Computed values

With DFT (r2SCAN), we obtain for β-sodium metaaluminate a calculated E_gap of 4.63 eV.
With DFT (PBEsol), we obtain for Nb2TaC3 (C2/m) a calculated E_gap of 0.00 eV.
Calculations on Bi2GeS4 (R3m) with hybrid DFT (HSE06) yield a calculated E_gap of 0.59 eV.
Calculations on IrMnCa2O6 (P21/c) with DFT (r2SCAN) (remark: without spin-orbit coupling) yield a calculated E_gap of 0.00 eV.
Calculations on VTaCu6S8 (P-4m2) with hybrid DFT (HSE06) yield a calculated E_gap of 2.18 eV.
When CoSi3P3 (P21) is measured, the band gap is 1.46 eV (powder, diffuse reflectance). With hybrid DFT (HSE06), we obtain for CoSi3P3 (P21) a calculated E_gap of 1.89 eV.
Calculations on SnNi3Zn4Mg24O32 (I4/mmm) with r2SCAN+U yield a calculated E_gap of 0.00 eV.
Calculations on HgAg2SiO4 (Pmn21) with DFT (r2SCAN) yield a calculated E_gap of 0.29 eV.
Calculations on Sc30C40O (Pm) (no spin) with DFT (r2SCAN) yield a calculated E_gap of 0.00 eV.
With DD-RSH-CAM with spin-orbit coupling, we obtain for K2NiF4-type ZrBa2O4 a calculated E_gap of 5.93 eV.
As measured, Cu2GeS3 (Cc) has a band gap of 1.59 eV (exciton photoluminescence). With r2SCANh, we obtain for monoclinic copper germanium sulfide a calculated E_gap of 1.16 eV.
With DD-RSH-CAM with spin-orbit coupling, we obtain for CaSr4O5 (R-3m) a calculated E_gap of 6.41 eV.
With DFT (r2SCAN), we obtain for NbZr15O32 (I222) a calculated E_gap of 0.89 eV.
With DFT (r2SCAN), we obtain for Al2SeO6 (Pnnm) a calculated E_gap of 3.43 eV.
Experimentally, Mg2GeO4 (spinel, Fd-3m) has an optical gap of 5.1 eV (film, spectroscopic ellipsometry). Calculations on spinel magnesium orthogermanate with DD-r2SCANH with spin-orbit coupling yield a calculated E_gap of 7.05 eV.
Calculations on InCuTeS (I212121) with hybrid DFT (HSE06) yield a calculated E_gap of 0.81 eV.